Computed values

At the HSE06@PBE level, monoclinic PdPtSe₂S₂ in P2₁, No. 4 shows a calculated largest gap near E_F of 0.867 eV and a calculated E_gap (HOMO-LUMO) of 0.867 eV. According to HSE06@PBE, hexagonal ordered W₀.₂₅Mo₀.₇₅S₁.₅Se₀.₅ in P6̄m2, No. 187 has a calculated largest gap near E_F of 1.257 eV and a calculated E_gap (HOMO-LUMO) of 1.257 eV. According to DFT-PBE, ilmenite magnesium metastannate has a calculated largest gap near E_F of 2.756 eV and a calculated E_gap (HOMO-LUMO) of 2.756 eV. As measured, MgSnO3 (phase not stated) has an optical gap of 3.38 eV (film, direct allowed, spray-deposited from 1:1 Mg:Sn solution, annealed at 500 C, Tauc plot). According to HSE06@PBE, MgZn2S3 in P3m1 has a calculated largest gap near E_F of 3.535 eV and a calculated E_gap (HOMO-LUMO) of 3.535 eV. According to HSE06@PBE, monoclinic silicon dioxide (SiO₂) in C2, No. 5 has a calculated largest gap near E_F of 7.464 eV and a calculated E_gap (HOMO-LUMO) of 7.464 eV. Experiment gives SiO2 (phase not stated) a band gap of 9.0 eV (indirect). According to DFT-HSE06, Ga_Zn in wurtzite zinc telluride (1 in every 18 substituted) has a calculated largest gap near E_F of 1.242 eV, a calculated E_gap (HOMO-LUMO) of 0.000 eV, a net spin magnetic moment per cell of 1 μB and a max. atomic spin moment m_s of 0.236 μB. Experiment gives ZnTe (P63mc) a band gap of 2.3 eV (nanostructure, micro-photoluminescence of single nanowires at room temperature). At the DFT-PBEsol level, trigonal ordered W₀.₅Mo₀.₅Te₂ in P3̄m1, No. 164 shows a calculated largest gap near E_F of 0.667 eV and a calculated E_gap (HOMO-LUMO) of 0.667 eV. According to DFT-PBEsol, a neutral O vacancy (next to 1 Si) in MgSiO3 in C2/m (30-atom cell) has a calculated largest gap near E_F of 3.319 eV and a calculated E_gap (HOMO-LUMO) of 3.319 eV. When undoped MgSiO3 (enstatite, Pbca) is measured, the band gap is 8.8 eV (300 K, normal-incidence specular reflectance).